Calculated properties

When a nanosheet of CdTeMoO₆ is calculated with HSE06@PBE, the computed Eg is 4.65 eV.
We ran WC on ZrW2MoN4 (space group P3m1) and found that its computed Eg is 0.00 eV.
We ran HSE06@PBE on a nanosheet of BiPS₃ and found that its computed Eg is 1.45 eV.
We ran PBE+U on the Sr-Gd-Au compound Sr₂GdAu₂ (space group Pnnm) and found that its volume per atom is 30.4 Å³ per atom.
We ran MACE-MPA-0 (machine-learned potential) on Cr3Mn3Pt2 (space group P-6m2) and found that its bulk modulus B0 is 97 GPa.
When Sn₅C₄Ge (space group R3m) (under 10 GPa) is calculated with LDA, the volume per atom is 15.9 Å³ per atom.
We ran PBE0 on InGaO3 (space group R3c) (+0.8% biaxial strain in the (0001) plane) and found that its computed minimum direct energy gap is 4.083 eV. Measurements on unstrained InGaO3 (β-Ga2O3 type, C2/m) find a band gap of 3.3 eV (approximate).
When the Sc-Mn-Pd-Pb compound Sc₃Mn₂Pd₄Pb₆ (space group Immm) is calculated with PBE, the net magnetic moment μ is 0.59 μB per atom.
We ran PBEsol on lithium manganese oxide (Li₂MnO₃) (space group C2/m) (remark: not the ground state) and found that its volume per atom is 11.5 Å³ per atom. As measured, Li2MnO3 (C2/c) has a volume of 8.30 Å³/atom (diffraction).
When Cd3Se2Te (space group P3m1) is calculated with PBE (remark: doubtful: the gap is so narrow that the bands may be crossed or inverted), the computed Eg is 0.06 eV.
When α-quartz silica (uniaxial [0001] strain of -3.6%, laterally clamped) is calculated with PBE, the minimum optical phonon frequency ω_min at the Γ point (imaginary modes negative) is 122.8 cm^-1 and the average ε∞ is 2.463. Measurements on unstrained SiO2 (α-quartz, P3121) find an electronic permittivity of 2.4.
We ran r2SCAN on copper bismuth sulfide (Cu₃BiS₃) (space group P2₁2₁2₁) and found that its hole conductivity effective mass (directional harmonic mean) is 0.772 mₑ.